rev-vdW-DF2 predicts that F3RbSn (R3c, #161) has a volume of 21 Å³ per atom. When F3RbSn (P21/c) is measured, the volume is 20.64 Å³/atom (296 K, diffraction).
r²SCAN gives NaPd2In (Cmmm) (no spin) a volume of 17 Å³ per atom.
r²SCAN predicts that YIr3BeSi (P-6m2) has a volume of 15 Å³ per atom.
r²SCAN gives B6NaTaW (R3m, #160) a volume of 9 Å³ per atom.
r2SCAN+U gives LiMnBr3 (R-3) a volume of 25 Å³ per atom.
r2SCAN+rVV10 predicts that MgGe2As2Se2 (P-3m1) has a volume of 24 Å³ per atom.
r²SCAN gives BaAc2O4 (I-42d) a volume of 18 Å³ per atom.
PBEsol gives NiRhH2 (R-3m) a volume of 7 Å³ per atom.
r2SCAN+rVV10 predicts that AlAs2CuLi2 (Ibam, #72) has a volume of 17 Å³ per atom.
r²SCAN gives LaO4Sb (C2/c, #15) a volume of 13 Å³ per atom.
r2SCAN+rVV10 gives Cs2PdF4 (P4/mmm) a volume of 24 Å³ per atom.
rev-vdW-DF2 gives AlPS4 (P222) a volume of 25 Å³ per atom. In experiments on it, the volume is 23.99 Å³/atom (diffraction).
r2SCAN+rVV10 predicts that Li4Ir2PdPt2 (R-3m) has a volume of 14 Å³ per atom.
r2SCAN+rVV10 gives Li3AlCl6 (R3) a volume of 24 Å³ per atom.
PBEsol gives Ag2Ca4Pt2Zr (I4/mmm, #139) a volume of 23 Å³ per atom.
r2SCAN+D4 predicts that AgF3H2 (Immm, #71) has a volume of 12 Å³ per atom.